Computed values

Within r²SCAN, AuCu4Mg4 (No. 139) is found to have an E_form of -0.11 eV/atom.
Within HSE, arsenic on the germanium site in Ti4Co7Ge6 (No. 229) (1/12 substitution) (remark: doubtful: it includes the strain energy of another functional's geometry) is found to have a ΔE_sub of -0.04 eV.
Within r2SCAN+D3(BJ), a neutral indium-on-magnesium antisite (next to 1 Ga, 8 In and 3 Mg) in ordered Mg2In2.5Ga0.5 (No. 2) (30-atom cell, μi = μi(pure element)) (remark: doubtful: it includes the strain energy of another functional's geometry) is found to have an energy of formation of 0.31 eV.
SrAg4Zn (No. 187) was studied in r2SCAN+SOC, where its N(E) within ~0.4 eV of EF equals 0.359 states/eV per atom.
Within r2SCAN+SOC, TaAs (No. 194) (remark: doubtful: it includes the strain energy of another functional's geometry) is found to have an E_form of -0.54 eV/atom.
The (010) surface of MgHgS2 (Cm) (3.8 Å film) was studied in GGA-PBEsol, where its mean NN distance equals 2.379 Å, its distance between the top and bottom atomic planes of the slab equals 2.599 Å and its minimum atomic pair distance r_min equals 2.365 Å.
Cs2AuBi (No. 63) was studied in PBEsol+D3, where its mean atomic volume equals 39.3 Å^3/atom.
A neutral Cu vacancy (site 2 of 3) in Cu2GeTe3 (Fdd2) (24-atom cell) was studied in HSE, where its N(E) within ~0.4 eV of EF equals 0.249 states/eV per atom.
Within HSE, SiO2 (Ibam) is found to have a theoretical widest band gap in the vicinity of the Fermi level of 7.518 eV and a theoretical HOMO-LUMO gap of 7.518 eV. In experiments on SiO2 (P3221), the optical gap is 8.5 eV (the onset of absorption, not the exciton's peak, at 80 K, by optical absorption, on a single crystal).
A sheet of TaMn2S6 (C2/m) (1 layer) was studied in r2SCAN+rVV10, where its theoretical energy gap equals 0.00 eV.
Within GGA-PBEsol, neutral hydrogen at an interstitial site in Ga6NP2As3 (No. 5) (36-site supercell) is found to have a theoretical widest band gap in the vicinity of the Fermi level of 0.439 eV and a theoretical HOMO-LUMO gap of 0.000 eV.
Within HSE, a neutral selenium vacancy (site 1 of 2) in ScSe (No. 194) (32-site supercell) is found to have a N(E) within ~0.4 eV of EF of 0.402 states/eV per atom.
Within r²SCAN, a CdSnSb2(110) slab (No. 122) (film 18.4 angstroms in thickness) is found to have a γ_surf of 0.47 J m⁻².
Sb substituting for Li in ferroelectric LiNbO3 (R3c) (1 in 8) was studied in GGA-PBEsol (remark: doubtful: the moment doesn't fit the electron count, so bands are partly filled on this k-mesh), where its net spin magnetization integrated over the cell equals 0.722 Bohr magnetons and its largest single-site spin moment (m_max) equals 0.085 Bohr magnetons.
A neutral gadolinium vacancy in hexagonal GdH3 (No. 165) (24-site supercell) was studied in HISS (remark: doubtful), where its near-EF spin polarization equals 39.95 %.
Within GGA-PBEsol, Pd4AuZn5 (No. 123) is found to have a N(E) within ~0.4 eV of EF of 0.265 states/eV per atom.